We ran DFT (PBE) on rutile-type CaBr2 (+1% uniaxial strain along [110]) and found that its calculated E_g is 4.4 eV.
We ran SCAN on Sc6NiTe2 (space group P-62m) and found that its calculated E_g is 0.0 eV. In the lab, it shows a band gap of 0 eV (a metal, no gap).
When Mg4Ga2O7 (space group P6_3/mmc) (at 8 GPa) is calculated with r2SCAN+rVV10, the calculated E_g is 3.4 eV.
When BaSrZr2O6 (space group Amm2) (started as Amm2) is calculated with HSE06@PBE, the calculated E_g is 5.1 eV.
When half-Heusler TaFeSb (+3% uniaxial strain along [110]) is calculated with LDA+SOC, the calculated E_g is 0.7 eV. In experiments on unstrained TaFeSb (F-43m), the band gap is 0.53 eV (room-temperature FTIR reflectance).
We ran DFT (PBE) on TaCu (space group C2/m) and found that its calculated E_g is 0.0 eV.
When Sc5InN6 (space group P2/m) (+1.6% biaxial strain in the (001) plane) is calculated with HSE06 hybrid DFT, the calculated E_g is 1.5 eV.
When 2H-AlN (+0.8% uniaxial strain along [11-20]) is calculated with GW (G0W0 from LDA), the calculated E_g is 5.8 eV. Experimentally, unstrained AlN (adamantine, P63mc) has a band gap of 6.2 eV (300 K).
We ran DFT (PBEsol) on LaBiAl2O6 (space group P4_2/mcm) and found that its calculated E_g is 2.8 eV.
We ran GW (G0W0 from PBE) on alpha-BeCl2 (space group Ibam) and found that its calculated E_g is 9.2 eV.
When ordered Ge0.75Si0.25O2 (space group C2/m) is calculated with DFT (PBEsol), the calculated E_g is 2.2 eV.
When an atomically thin sheet of ordered Hf0.8Zr0.2Se2 (+4.8% biaxial strain in its plane) is calculated with HSEsol, the calculated E_g is 1.8 eV.
We ran GFN1-xTB (tight binding) on NbWMo2S8 (space group Pmm2) (+2.4% uniaxial strain along [100], other dimensions held) and found that its calculated E_g is 0.0 eV.
When ZnSnSeTe (space group P-6m2) is calculated with HSE06 hybrid DFT, the calculated E_g is 0.8 eV.
When monoclinic In2Ge2O7 (+0.5% uniaxial strain along [001]) is calculated with DFT (PBEsol), the calculated E_g is 2.0 eV. In experiments on unstrained In2Ge2O7 (C2/m), the band gap is 4.43 eV.
When SnReS4 (space group Imma) is calculated with HSE06 hybrid DFT, the calculated E_g is 0.0 eV.
When ordered InP0.5As0.5 (space group P-4m2) is calculated with HSE06 hybrid DFT, the calculated E_g is 1.0 eV.
We ran HSE06@PBE on Ba2ZrSnO6 (space group P4/mmm) and found that its calculated E_g is 5.2 eV. In experiments on BaZr0.5Sn0.5O3 (alloy, Pm-3m), the band gap is 4.2 eV (UV-vis diffuse reflectance at room temperature).
When Be2InN2Cl (space group P-6m2) is calculated with GW (G0W0 from LDA), the calculated E_g is 2.5 eV.
We ran r2SCAN meta-GGA on Na2Hf3Cl8 (space group R3m) (+1.5% biaxial strain in the (11-20) plane) and found that its calculated E_g is 0.5 eV.
We ran DFT-LDA on MnZnO3 (space group R32) (+3% biaxial strain in the (0001) plane) and found that its calculated E_g is 1.1 eV.
When an atomically thin sheet of PtS2 is calculated with HSEsol, the calculated E_g is 2.6 eV.
When Hf3Al3C5 (space group P63/mmc) (-1% biaxial strain in the (10-10) plane) is calculated with r2SCAN meta-GGA, the calculated E_g is 0.0 eV.
When ScPb2SbO6 (space group I4/mmm) is calculated with DFT (PBEsol), the calculated E_g is 2.7 eV.
We ran vdW-DF-cx on Ru2IrNiSi8 (space group R3m) (at 15 GPa) and found that its calculated E_g is 0.0 eV.
We ran HSE06 hybrid DFT on PbHgS2 (space group P3m1) and found that its calculated E_g is 1.3 eV.
When HfZrGe2O8 (space group C222) is calculated with DFT (PBEsol), the calculated E_g is 2.7 eV.
When MgSiN2 (space group P3m1) (on the lattice of MgGeN2) is calculated with HSE06 hybrid DFT, the calculated E_g is 2.3 eV. Experimentally, unstrained MgSiN2 (wurtzite-type superstructure, orthorhombic, Pna21) has a band gap of 5.6 eV (powder, X-ray absorption and emission spectroscopy).
When PbSnO2 (space group P4/nmm) is calculated with r2SCAN meta-GGA, the calculated E_g is 0.9 eV.
We ran HSE06@PBE on KNbS3 (space group R3m) (-0.75% uniaxial strain along [0001]) and found that its calculated E_g is 1.4 eV.
When TiWO5 (space group Cc) (+2.4% biaxial strain in the (100) plane) is calculated with HSE06 hybrid DFT, the calculated E_g is 3.5 eV.
When In4Al2P3Sb3 (space group Cm) (+3.6% uniaxial strain along [100]) is calculated with PBEsol+D3(BJ), the calculated E_g is 0.0 eV.